First-principles data

formula & space group & system & theory & remark & result & observed \\
\hline
NdBCS & Cmce & - & r2SCAN & - & compression modulus 127 GPa & - \\
inverse trirutile V$_{2}$WO$_{6}$ & - & - & r2SCAN+U & - & largest site-resolved magnetic moment 1.51 Bohr magnetons; net magnetization 0.00 T; energy change from FM to the most stable non-FM ordering -20 meV per magnetic atom & ordered moment = 0.9 μB (for V, neutron powder diffraction) \\
NaLa5Si12O2N20 & P4 & - & an estimate of Ce³⁺'s light (r2SCAN+U ΔSCF and a learned potential's force constants, scaled to measurement) & - & est. Ce(III) 5d-to-4f transition energy in emission 2.36 eV & - \\
Sr$_{3}$Pb$_{4}$Cu$_{2}$S$_{8}$ & P$\bar{1}$ & - & r2SCAN & - & magnetic moment per atom 0.00 μ_B/atom & - \\
SrNd$_{2}$Ga$_{2}$O$_{7}$ & P1 & - & r2SCAN & 4f levels left out & calculated smallest direct band-gap energy E$_{g}$,dir 4.46 eV & - \\
(0001) NaAcTeSe surface & R3m & - & r2SCAN+rVV10 & - & specific surface energy 0.43 J/m^2 & - \\
(001) CsSc$_{2}$ThTe$_{2}$ surface & P4/mmm & - & r2SCAN & - & work function φ 2.03 eV & - \\
Ca$_{2}$AuSi$_{3}$ & P6/mmm & - & r2SCAN & - & ΔH$_{f}$ -0.68 eV per atom & - \\
K$_{24}$Ir$_{8}$O$_{33}$ & Cmm2 & - & r2SCAN & the magnetic order is undecided & magnetic moment per atom 0.00 μ_B/atom & - \\
MnInO4F2 & Cmme & - & HSE06 & - & calculated smallest direct band-gap energy E$_{g}$,dir 3.36 eV; calculated E$_{g}$^SOC 3.31 eV & - \\
TlIn(BO3)2 & R-3 & - & r2SCAN+rVV10 & - & magnetic moment per atom 0.00 μ_B/atom & - \\
Ga2SnBi2 & I4/mmm & - & r2SCAN+rVV10 & - & mean atomic volume 25.8 A^3/atom & - \\
TlDy15O23(O2) & P1 & - & r2SCAN & - & shear modulus μ 63 GPa; elastic modulus 167 GPa & - \\
(101) NaLa$_{2}$Al$_{3}$Hf$_{2}$O$_{12}$ surface & I4$_{1}$/acd & - & r2SCAN & - & specific surface energy 1.56 J/m^2 & - \\
NbSiBi & P4/nmm & - & r2SCAN & - & compression modulus 119 GPa & - \\
Sr$_{9}$Ge$_{2}$S$_{8}$ & P2 & - & HSE06 & - & calculated smallest direct band-gap energy E$_{g}$,dir 1.68 eV; calculated E$_{g}$^SOC 1.68 eV & - \\
Cd$_{3}$Zn$_{7}$Cl$_{16}$ & P2$_{1}$/m & neutral vacant cadmium site (VCd), cadmium chemical potential at its upper limit & r2SCAN+rVV10 & - & E$_{form}$ 0.57 eV & - \\
Ca$_{2}$Rh$_{2}$Al & Immm & - & r2SCAN & - & elongation of the equilibrium crystal shape 1.04; flatness of the equilibrium crystal habit 1.28; largest {hkl} Wulff area fraction 31 %; area-weighted mean surface energy from the Wulff construction 1.09 J/m^2; 5 nm particle formation energy -0.493 eV per atom; sphericity of the equilibrium crystal shape 0.94 & - \\
CsSc$_{10}$Hf$_{4}$Te$_{24}$ & C2/m & - & PBEsol & - & ΔH$_{f}$ -1.07 eV per atom & - \\
(102) MgGa$_{2}$SnAs$_{4}$ surface & I$\bar{4}$2m & - & r2SCAN+rVV10 & - & E$_{vac}$ − E$_{VBM}$ 5.19 eV & - \\
KCuTeO$_{5}$ & P2$_{1}$/m & - & r2SCAN+rVV10 & - & ΔH$_{f}$ -1.19 eV per atom & - \\
Mg$_{6}$Ni$_{16}$P$_{7}$ & Fm$\bar{3}$m & - & RPBE & +0.88 eV on another face & relative adsorption energy E$_{ad}$(O) − E$_{ad}$(CO) at the RPBE level 0.63 eV & - \\
Ba$_{4}$Zr$_{4}$Al$_{14}$Te & P2/m & - & r2SCAN & - & mean atomic volume 27.7 A^3/atom & - \\
CaRh$_{3}$Ga$_{2}$ & P6/mmm & - & PBEsol & - & volumetric mass density 8.04 g/cm3; energy relative to the most stable decomposition products 16 meV/atom; density of states at the Fermi level 0.57 per eV per atom & - \\
Y9In3N2 & P-3m1 & - & r2SCAN+rVV10 & - & volumetric mass density 5.78 g/cm3; energy relative to the most stable decomposition products 42 meV/atom; crystal binding energy relative to isolated atoms 4.98 eV per atom; density of states at the Fermi level 0.63 per eV per atom & - \\
SiO2 & C2/m & - & r2SCAN & - & ΔH$_{f}$ -3.00 eV per atom & SiO2 (c II, P3121): formation enthalpy = -910.7 kJ/mol (298.15 K, crystalline form stable below 848 K) \\
ThCuPO & P4/nmm & - & r2SCAN & - & magnetic moment per atom 0.00 μ_B/atom & - \\
rock-salt MgSe & Fm-3m & - & r2SCAN+rVV10 & - & mean atomic volume 20.2 A^3/atom & - \\
Ti$_{7}$InB$_{12}$Sb & P3m1 & - & r2SCAN & - & volumetric mass density 5.32 g/cm3; energy relative to the most stable decomposition products 46 meV/atom; crystal binding energy relative to isolated atoms 6.30 eV per atom; density of states at the Fermi level 0.16 per eV per atom & - \\
Cs4Mg3Cd3Te8 & I222 & (001) surface & r2SCAN+rVV10 & - & E$_{vac}$ − E$_{VBM}$ 3.28 eV & - \\
Ta5WSb2 & P4/mmm & - & r2SCAN & - & shear modulus μ 84 GPa; elastic modulus 220 GPa & - \\
Ga$_{2}$AlTe$_{3}$ & C2/m & antimony at the tellurium position (SbTe) & r2SCAN+rVV10, against HSE06's band edges & - & deepest defect transition level, from the nearer of the VBM and CBM 0.47 eV; acceptor CTL w.r.t. VBM 0.47 eV; classical energy barrier to non-radiative capture at the defect 2.10 eV; peak position of the acceptor luminescence band 1.25 eV & - \\